First-principles data

r2SCAN+D4 gives K$_{2}$O in No. 62 (remark: without LO-TO splitting) a top optical phonon of 334 cm-1.
HSE06 gives Ta$_{2}$Nb$_{3}$Mn in No. 166 a bulk modulus of 206 GPa.
r2SCAN predicts that Ta2MoLi in P4/mmm has a resistivity times mean free path, ρλ (in the basal plane) of 8.110 10⁻¹⁶ Ω m² and a resistivity times mean free path, ρλ (along c) of 10.78 10⁻¹⁶ Ω m².
PBEsol gives Ca$_{2}$AlNbO$_{6}$ in No. 225 a mean electron mass of 0.79 m_e.
PBEsol gives ZrNbV$_{2}$Ge$_{2}$ in No. 99 a theoretical band gap of 0.00 eV.
r2SCAN predicts that CaSc$_{2}$ZrO$_{6}$ in No. 148 (remark: without LO-TO splitting) has a top optical phonon of 630 cm-1.
PET-MAD-S 1.6 (machine-learned potential) predicts that monoclinic WP$_{2}$ (remark: without LO-TO splitting) has a top optical phonon of 437 cm-1. In the lab, WP2 (C2/m) shows a highest zone-centre phonon of 508 cm⁻¹ (single crystal, Raman scattering).
SCAN+rVV10 predicts that In$_{2}$Bi$_{2}$Te$_{5}$ in No. 164 has a density of states within about 0.2 eV of the Fermi level of 0.357 states/eV per atom.
HISS predicts that SnSi$_{3}$ in No. 8 has a theoretical smallest direct gap of 1.308 eV.
r2SCAN+SOC predicts that HfV$_{2}$C$_{2}$ in No. 166 has a volume of 11.6 Å³/atom.
LDA gives Hf$_{3}$ZrS$_{8}$ in No. 6 (remark: doubtful: it includes the strain energy of another functional's geometry) an energy of formation of -1.68 eV/atom.
LDA predicts that AuAg2In in Pmmm (remark: without LO-TO splitting) has a top optical phonon of 178 cm-1.